DFT results

At the DFT (r2SCAN) level, PdCu7 intermetallic [Fm-3m] shows a bulk modulus B0 of 166 GPa.

According to DFT (r2SCAN), zirconium gallium telluride (Zr6GaTe) [I4/mmm] has a bulk modulus B0 of 104 GPa.

According to r2SCAN+rVV10, tetraindium triselenide (In4Se3) [Pnnm] has a bulk modulus B0 of 34 GPa.

According to r2SCAN+rVV10, terbium zirconium antimonide (TbZrSb) [I4/mmm] has a bulk modulus B0 of 87 GPa.

At the DFT (r2SCAN) level, ScRuIrGa [Pmmm] shows a bulk modulus B0 of 198 GPa.

According to r2SCAN+rVV10, indium monotelluride (InTe) [R-3m] has a bulk modulus B0 of 23 GPa. Measurements on InTe (I4/mcm) find a bulk modulus of 28.7 GPa (high-pressure diffraction).

At the DFT (r2SCAN) level, Mg5Zn intermetallic [Cm] shows a bulk modulus B0 of 43 GPa.

At the r2SCAN+rVV10 level, C11H6ClMnO4S [P-1] shows a bulk modulus B0 of 11 GPa.

According to DFT (r2SCAN), strontium lanthanum palladium germanide (SrLaPd2Ge4) [Amm2] has a bulk modulus B0 of 84 GPa.

At the DFT (r2SCAN) level, TaNb4Ga3 [I4/mcm] shows a bulk modulus B0 of 179 GPa.

At the r2SCAN+rVV10 level, SrCaMgBi2 [Cmc21] shows a bulk modulus B0 of 35 GPa.

According to DFT (r2SCAN), LaMnIn5 intermetallic [P4/mmm] has a bulk modulus B0 of 54 GPa.

According to DFT (r2SCAN), La4Pd3Au5 intermetallic [Pm] has a bulk modulus B0 of 84 GPa.

According to DFT (r2SCAN), ThGa2 intermetallic [P6/mmm] has a bulk modulus B0 of 101 GPa.

According to DFT (r2SCAN), CaO10P2Ti2 [Fdd2] has a bulk modulus B0 of 121 GPa.

At the DFT (r2SCAN) level, MnPt2Cu intermetallic [P4/mmm] shows a bulk modulus B0 of 195 GPa.